Simulation summary

PBE predicts that Ti2TaNbCo8 (R3m, #160) (at a pressure of 7.5 GPa) has an electronic DOS in a window of about ±0.4 eV centered on the Fermi energy of 1.412 states/eV per atom.
PBEsol gives CoFeGa4O8 (F-43m, #216) (at a pressure of 9 GPa) (remark: doubtful) an electronic DOS in a window of about ±0.4 eV centered on the Fermi energy of 0.327 states/eV per atom and a spin polarization near E_F of -98.92 %.
LDA gives PtPdSi2 (Pmn2_1, #31) an electronic DOS in a window of about ±0.4 eV centered on the Fermi energy of 0.265 states/eV per atom.
In the lab, FeGe2 (I4/mcm) shows an ordered moment of 1.2 μB (for Fe). PBE gives iron digermanide (Fmmm, #69) an electronic DOS in a window of about ±0.4 eV centered on the Fermi energy of 0.457 states/eV per atom and a highest spin magnetic moment among all atomic sites of 1.309 μ_B.
WC gives Sr2RuO4 (Fmmm) an electronic DOS in a window of about ±0.4 eV centered on the Fermi energy of 0.478 states/eV per atom.
r2SCAN gives WSi3C4 (P3m1) (+0.75% biaxial strain in the (0001) plane) an electronic DOS in a window of about ±0.4 eV centered on the Fermi energy of 0.177 states/eV per atom, an E(ε) − E(0) of 2.002 meV/atom and a half-trace of the in-plane stress tensor (compression negative) of 3.934 GPa.
rev-vdW-DF2 predicts that SrSn2O3 (P4/nmm, #129) has an electronic DOS in a window of about ±0.4 eV centered on the Fermi energy of 0.260 states/eV per atom.
PBE gives 4H-barium ruthenium trioxide (remark: doubtful) an electronic DOS in a window of about ±0.4 eV centered on the Fermi energy of 0.638 states/eV per atom.
PBEsol gives ZrNbSi4 (C2/m, #12) an electronic DOS in a window of about ±0.4 eV centered on the Fermi energy of 0.393 states/eV per atom.
PBEsol gives Pt8Bi2Te (P4/mmm, #123) an electronic DOS in a window of about ±0.4 eV centered on the Fermi energy of 0.430 states/eV per atom.
r2SCAN gives W4HfSi7 (Amm2, #38) (at a pressure of 4 GPa) an electronic DOS in a window of about ±0.4 eV centered on the Fermi energy of 0.141 states/eV per atom.
PBE+D3(BJ) gives VSnS4 (P2/m, #10) (remark: not the ground state) an electronic DOS in a window of about ±0.4 eV centered on the Fermi energy of 0.514 states/eV per atom and a highest spin magnetic moment among all atomic sites of 0.828 μ_B.
WC predicts that NbWTi2O8 (Cm, #8) has an electronic DOS in a window of about ±0.4 eV centered on the Fermi energy of 0.212 states/eV per atom.
RPBE predicts that fcc cobalt metal (remark: doubtful) has an electronic DOS in a window of about ±0.4 eV centered on the Fermi energy of 2.293 states/eV per atom.
optB86b-vdW predicts that Mo3Si5C8 (P3m1, #156) has an electronic DOS in a window of about ±0.4 eV centered on the Fermi energy of 0.407 states/eV per atom.
r2SCAN predicts that MgCu7O8 (Pm, #6) has an electronic DOS in a window of about ±0.4 eV centered on the Fermi energy of 0.944 states/eV per atom.